DFT results

Within GGA-PBE, GaAlSe<sub>3</sub> (space group No. 161) is found to have a formation energy of -0.59 eV per atom.
In the lab, InP (P63mc) shows a band gap of 1.42 eV (nanostructure, 300 K, photoluminescence). Within GW (G0W0@PBE), wurtzite InP (space group No. 186) is found to have a computed band gap of 0.96 eV.
Within HSE, Mn<sub>2</sub>BiCl (space group No. 187) is found to have a largest spin moment on one atom of 4.459 μB.
Experiment gives BiOF (P4/nmm) an optical gap of 3.67 eV (from a Tauc plot for an indirect gap, at an unstated temperature, by diffuse reflectance, on a powder). Within GGA-PBEsol, zavaritskite (BiOF) (space group P4/nmm) is found to have a computed band gap of 3.15 eV.
Within GGA-PBEsol, NbMo<sub>3</sub>N<sub>4</sub> (space group No. 187) (P-6m2-ordered, unlike-pair fraction 12%) (remark: doubtful: it includes the strain energy of another functional's geometry) is found to have a formation energy of -0.77 eV per atom.
MgNiPCl (space group No. 119) was studied in r²SCAN, where its density of states within about 0.2 eV of the Fermi level equals 0.779 states/eV per atom.
Te<sub>2</sub>MoO<sub>9</sub> (space group No. 65) was studied in GGA-PBE (remark: doubtful: the gap is so narrow that the bands may be inverted), where its hole mass (harmonic mean over directions) equals 1.607 m_e.
In experiments on GaN (hexagonal, P63mc) at ambient pressure, the hole mass is 0.8 m_e (300 K). Within r2SCAN+rVV10, GaN (space group No. 194) (pressure: 1.5 GPa) is found to have a hole mass (harmonic mean over directions) of 1.580 m_e.